Calculated properties

When rock salt tin telluride in Fm3̄m, cubic is calculated with PET-OMAD-S (machine-learned potential), the longitudinal sound velocity vl (polycrystalline) is 3.312 km/s, the aggregate shear-wave velocity VS is 1.812 km/s and the Debye temperature ΘD from the average sound velocity is 191.5 K. In experiments on it, the longitudinal speed of sound is 3005 m/s, the transverse speed of sound is 1750 m/s (ultrasonic pulse echo) and the Debye temperature is 139 K (high-temperature constant value).

We ran HSE06@PBE on magnesium germanium nitride in R3̄m, rhombohedral ((0001) plane strained biaxially by +3%) and found that its calculated lowest direct bandgap is 3.315 eV. Experiment gives MgGeN2 (Pna21) a band gap of 4.28 eV (film, optical transmittance).